Calculated properties

alpha-Li2IrO3 (C2/m) by OFR2 → computed band gap 0.3 eV [experiment: band gap = 0.34 eV (optical conductivity onset)]
Ta5Te2, Nb at the Ta position (next to 13 Ta and 1 Te) in a sheet, 1 in 20 by DFT (r2SCAN) → substitution energy 0.0 eV
tetragonal Mg9In2Al (P4/mmm), Cd at the Mg position (site 1 of 4), 1 in 36 by hybrid DFT (HSE06) → density of states within about 0.4 eV of the Fermi level 0.345 states/eV per atom
monoclinic BaSrNb4O12 (P2/m) by DFT-PBEsol (remark: doubtful: the cell and its end members may not have kept one structure) → energy of mixing from BaNb2O6 and SrNb2O6 in the Pbam structure 4.134 meV/atom
orthorhombic La2Ir2Cu (Immm) by PET-MAD-S 1.6 (machine-learned potential) → energy of formation -0.6 eV per atom
Ta3MoAs4P4 (Cm), neutral As vacancy (site 2 of 4), 36-atom cell by DFT-PBEsol → density of states within about 0.4 eV of the Fermi level 0.259 states/eV per atom
Ti6WCo5 (Immm) by EAM (force field) → shear modulus (Hill average) 34.60 GPa, Young's modulus (Hill average) 95.60 GPa, Poisson's ratio (Hill average) 0.382, longitudinal speed of sound in a polycrystal 5.025 km/s, transverse speed of sound in a polycrystal 2.199 km/s, elastic Debye temperature 301.0 K
tetragonal Fe8Pt(100) surface (I4/mmm), 17.1 Å film by HISS → work function 3.8 eV